## rhombohedral CsGeCl3 (space group R3m)
LDA results
remark: doubtful
V/N: 27.5 A^3/atom

## In2PSb (space group R3m)
PBEsol results
V/N: 29.6 A^3/atom

## BiRuO3 (space group R3c)
MACE-MPA-0 (machine-learned potential) results
V/N: 12.8 A^3/atom

## HfZr2In3C6 (space group Pm)
PBEsol results
V/N: 13.1 A^3/atom

## LaY3Ta2Nb2O16 (space group C2)
r²SCAN results
V/N: 12.7 A^3/atom

## NaAgSc2Te2Se2 (space group P4/mmm)
PET-MAD-S 1.6 (machine-learned potential) results
V/N: 24.2 A^3/atom

## GdErV2O8 (space group I-4m2)
PBE results
V/N: 13.8 A^3/atom

## GeSiC2 (space group R3m)
PET-MAD-S 1.6 (machine-learned potential) results
V/N: 11.1 A^3/atom

## Zn5S4Se (space group Imm2)
PBE results
V/N: 21.2 A^3/atom

## TaNi3 (space group Pmmn)
SevenNet-l3i5 (machine-learned potential) results
V/N: 12.3 A^3/atom
measured: volume 12.22 Å³/atom (diffraction)

## RhCuAl2 (space group P4/mmm)
PET-OMat-S (machine-learned potential) results
V/N: 13.4 A^3/atom

## Fe5Rh2Pd3 (space group P4/mmm)
PBE results
V/N: 13.7 A^3/atom

## SnGe (space group Fmmm)
SevenNet-0 (machine-learned potential) results
V/N: 24.1 A^3/atom

## YScInN3 (space group Imm2)
PET-OMat-S (machine-learned potential) results
V/N: 13.1 A^3/atom

## CsCl-type CsH (space group Pm-3m)
PET-MAD-S 1.6 (machine-learned potential) results
V/N: 27.9 A^3/atom
measured: CsH (Fm-3m): volume 32.40 Å³/atom (diffraction)

## Zn4SnGeSi2O12 (space group R3)
MACE-MPA-0 (machine-learned potential) results
V/N: 10.3 A^3/atom